First-principles data

With hybrid DFT (HSE06), we obtain for NaFeVSe3 (P21/m, monoclinic) a calculated bandgap of 0.30 eV.
Calculations on Cs2Sc2UTe6 (C2/m, monoclinic) with hybrid DFT (HSE06) yield a calculated bandgap of 1.77 eV.
Calculations on HoAuSn (F-43m, cubic) with GW (G0W0@HSE06) (remark: 4f levels left out) yield a calculated bandgap of 0.20 eV.
With hybrid DFT (HSE06), we obtain for CsCeSeF2 (Cmcm, orthorhombic) a calculated bandgap of 1.99 eV.
As measured, Ag2WO4 (Fd-3m) has a band gap of 3.21 eV (powder, diffuse reflectance). Calculations on γ-Ag2WO4 (Fd-3m, cubic) (geometry: r2SCAN) with G0W0@r2SCAN yield a calculated bandgap of 3.85 eV.
With hybrid DFT (HSE06), we obtain for ScAm6O12 (R-3) a calculated bandgap of 0.45 eV.
With hybrid DFT (HSE06), we obtain for Ca5SbP2 (I4/mcm, tetragonal) a calculated bandgap of 0.79 eV.
With GW (G0W0@r2SCAN), we obtain for Ca3La4O9 (R3) a calculated bandgap of 5.41 eV.